orthorhombic Cd2Zn4S3Se3 (space group Pmm2) | r2SCAN | theoretical widest gap near the Fermi level 1.590 eV | theoretical gap between filled and empty levels 1.590 eV
monoclinic Al7P4As3 (space group Cm), Si replacing As (SiAs) (site 1 of 3), 1/6 substitution | AM05 | theoretical widest gap near the Fermi level 0.880 eV | theoretical gap between filled and empty levels 0.000 eV
cubic elpasolite Cs2KInCl6 | r2SCAN | theoretical widest gap near the Fermi level 4.293 eV | theoretical gap between filled and empty levels 4.293 eV
monoclinic Sc3Al3N2O6 (space group C2/m) | r²SCANh | theoretical widest gap near the Fermi level 4.171 eV | theoretical gap between filled and empty levels 4.171 eV
orthorhombic tin(II) sulfide (space group Pnma), Br replacing S (BrS), 1/16 substitution | HSE06 | theoretical widest gap near the Fermi level 1.172 eV | theoretical gap between filled and empty levels 0.000 eV; vs observed: undoped SnS (Pnma): band gap 1.06 eV (single crystal, XPS and inverse photoemission)
orthorhombic potassium niobium oxide (space group Amm2), Na replacing K (NaK), 1/6 substitution | HSEsol+SOC | theoretical widest gap near the Fermi level 3.385 eV | theoretical gap between filled and empty levels 3.385 eV
Ga7P3As2Sb2 (space group Cm) | HSE06 | theoretical widest gap near the Fermi level 0.301 eV | theoretical gap between filled and empty levels 0.301 eV
LiBrF4 (space group I-4), S substituting for Br, 25% S | HSE06 | theoretical widest gap near the Fermi level 3.493 eV | theoretical gap between filled and empty levels 3.493 eV | net spin moment of the cell 1 μB | largest spin moment on one atom 0.339 μB
SrThBr6, 2D sheet | HSE06 | theoretical widest gap near the Fermi level 3.822 eV | theoretical gap between filled and empty levels 3.822 eV
stannite Cu2CdSiTe4 | revPBE0 | theoretical widest gap near the Fermi level 1.964 eV | theoretical gap between filled and empty levels 1.964 eV
alpha-La2W2O9, Ba replacing W (BaW) (5-fold site), 1/4 substitution | BLYP | theoretical widest gap near the Fermi level 2.176 eV | theoretical gap between filled and empty levels 0.444 eV
WMoS2Te2, neutral vacant S site (VS) (next to 2 Mo and 1 W) in a sheet, cell size N_atoms = 36 | HSE06 | theoretical widest gap near the Fermi level 1.072 eV | theoretical gap between filled and empty levels 1.072 eV